hybrid DFT (HSE06) run on Zn2HfO4 (Imma) finished: calculated band gap = 3.88 eV
OFR2 run on Al4N3P (P3m1) finished: density of states within about 0.2 eV of the Fermi level = 0.046 states/eV per atom
DFT (r2SCAN) run on Al3BN2P2 (P-4m2), at p = 12 GPa finished: volume = 12.0 Å³/atom
DFT-PBEsol run on Ti2PtSi2 (P4/mbm) finished: calculated band gap = 0.00 eV
DFT-PBEsol run on CoNi3Fe2 (P2/m) finished: magnetic moment = 1.46 μB/atom
DFT (r2SCAN) run on Ga7AlAs7Sb (R3m) finished: lattice constant a = 4.051 Å, lattice constant c = 79.38 Å, density = 5.128 g/cm³, mean distance to the nearest neighbour = 2.463 Å
DFT-PBEsol run on PtNiGeSi (Pmc2_1) finished: elastic Debye temperature = 379.7 K
DFT-PBEsol run on CaPdBr5 (C2/c) finished: density of states within about 0.4 eV of the Fermi level = 0.140 states/eV per atom
DFT (LDA) run on NiSi2 (Fm-3m) finished: volume = 12.8 Å³/atom [experiment: volume = 13.17 Å³/atom (diffraction)]
DFT (LDA) run on Y4Se3SCl4 (Fmm2) finished: calculated band gap = 2.14 eV
HSE12s run on Cu3AsSe3S (R3m), at 2 GPa finished: volume = 20.3 Å³/atom
MACE-MPA-0+D3(BJ) (machine-learned potential) run on BaSrSb2O4Cl2 (Amm2) finished: lowest optical phonon at the zone centre (negative if imaginary) = 80.66 cm⁻¹